DFT results

Q: What does DFT-HSE06 give for Cs$_{2}$HfCl$_{4}$Br$_{2}$ in C2/m (remark: without LO-TO splitting)?
A: The top optical phonon is 307 cm-1.

Q: What does vdW-DF3-opt1 give for Sc$_{2}$ZrO in P6$_{3}$/mmc?
A: The volume is 16.8 Å³/atom.

Q: What does DFT-r2SCAN give for ferroelectric lithium niobate (under uniaxial strain of +2.4% in the [0001] direction)?
A: The lowest optical phonon at the zone centre (negative if imaginary) is 157.2 cm⁻¹, the mean lattice thermal conductivity at 300 K is 4.243 W/(m K), the lattice thermal conductivity across the c axis at 300 K is 3.790 W/(m K), the lattice thermal conductivity along the c axis at 300 K is 5.147 W/(m K) and the mean lattice thermal conductivity at 300 K with a single isotope of each element is 4.249 W/(m K).
In experiments on unstrained LiNbO3 (R3c), the thermal conductivity is 4.434 W/(m K) (295 K), the thermal conductivity is 4.5 W/(m K) (single crystal, in the basal plane, 300 K) and the thermal conductivity is 4.4 W/(m K) (single crystal, along c, 300 K).

Q: What does WC give for Cu$_{2}$HgSiSTe$_{2}$Se in Cm (remark: doubtful: the gap is so narrow that the bands may be crossed or inverted)?
A: The calculated smallest direct gap is 0.099 eV.

Q: What does DFT-r2SCAN give for YHfN$_{2}$ in R-3m?
A: The resistivity from phonons at 300 K (in the basal plane) is 12.78 μΩ cm, the resistivity from phonons at 300 K (along c) is 11.33 μΩ cm, the electron-phonon coupling constant λ is 0.443 and the electrons' mean free path at 300 K is 10.02 nm.

Q: What does DFT-r2SCAN give for RbMg$_{4}$PAs$_{2}$ in P4/mmm?
A: The density is 2.975 g/cm³, the mean distance to the nearest neighbour is 2.764 Å, the lattice constant a is 4.407 Å, the lattice constant c is 10.44 Å and the mean distance from the Rb site to its 20 nearest neighbours is 4.104 Å.

Q: What does DFT-PBEsol give for YV$_{2}$Ga$_{2}$ in I4/mmm (under 10 GPa pressure)?
A: The lowest optical phonon at the zone centre (negative if imaginary) is 158.5 cm⁻¹.

Q: What does DFT-PBEsol give for CaBi2O4 in C2/m?
A: The lowest optical phonon at the zone centre (negative if imaginary) is 63.22 cm⁻¹, the mean electronic relative permittivity is 5.029 and the long-wavelength refractive index (mean over directions) is 2.243.